With r2SCAN+rVV10, we obtain for ordered PtNiSi0.5Ge1.5 (space group Pm) an average DOS within approximately ±0.2 eV of the Fermi level of 0.316 states/eV per atom. With MACE-MPA-0 (machine-learned potential), we obtain for the barium lead molybdenum oxide Ba2PbMoO6 (space group P4/mmm) a lowest zone-center optical phonon frequency (negative if imaginary) of -67.64 cm^-1. Calculations on TaMoSe4 (space group P-6m2) (+2.4% uniaxial strain along [1-100], other dimensions held) with PBE+D3(BJ) yield an average nearest-neighbour interatomic distance of 2.564 angstrom, a d_min(Se–first shell) of 2.545 angstrom and a longest Se bond length in the first coordination shell of 2.599 angstrom. With PET-OMat-S (machine-learned potential), we obtain for the strontium hafnium manganese oxide Sr2HfMnO6 (space group I4/m) a GH of 77.87 GPa, a modulus of elasticity (Hill average) of 201.2 GPa and an energy relative to the P4/mmm phase of -42.69 meV per atom. Calculations on the tantalum vanadium sulfide TaVS5 (space group I4mm) with LDA yield a mean atomic volume of 30.3 Å³/atom. With GW (G0W0 from PBE), we obtain for sodium hydride (space group Fm-3m) a calculated direct gap Eg,dir of 6.966 eV. With r2SCAN+rVV10, we obtain for the lithium vanadium selenide Li2VSe2 (space group P-4m2) (remark: doubtful: it includes the strain energy of another functional's geometry) a ΔEf of -1.04 eV atom⁻¹. Calculations on the palladium platinum silicide PdPt3Si4 (space group Amm2) (+2% [010] uniaxial strain, lateral dimensions fixed) with MACE-MPA-0 (machine-learned potential) yield an E_strain of 3.692 meV per atom and an axial stress under uniaxial loading (tensile positive) of 4.035 GPa. With LDA, we obtain for the yttrium aluminum nitride Y3AlN4 (space group P3m1) (remark: doubtful) a direction-averaged hole mass mh (harmonic mean) of 1.911 m0. With GGA-PBEsol, we obtain for phenacite-type germanium nitride (-1.2% (0001) biaxial strain) a lowest zone-center optical phonon frequency (negative if imaginary) of 104.8 cm^-1 and a mean clamped-ion dielectric constant of 5.125. With r²SCAN, we obtain for B2 HfCo (space group Pm-3m) (remark: not the ground state) a mean atomic volume of 15.8 Å³/atom. In experiments on it, the volume is 15.84 Å³/atom (diffraction). Calculations on the cobalt ruthenium nickel silicide CoRuNiSi6 (space group P3m1) with MACE-MPA-0 (machine-learned potential) yield a bulk elastic modulus of 168 GPa. Calculations on Ga4PAs2Sb (space group Pm) with GGA-PBEsol (remark: without LO-TO splitting) yield a top zone-centre optical mode of 339 cm^-1. With GGA-PBEsol, we obtain for Pb1 S3 Si1 (space group R3c) (-2% strain applied along the [0001] axis) a mean atomic volume of 26.4 Å³/atom. Calculations on Hg3Zn3STe5 (space group P3m1) with MACE-MPA-0+D3(BJ) (machine-learned potential) yield a lowest zone-center optical phonon frequency (negative if imaginary) of 16.78 cm^-1. Calculations on zincblende scandium nitride with r2SCAN+rVV10 yield a calculated bandgap of 2.78 eV. Experiment gives ScN (Fm-3m) a band gap of 0.9 eV.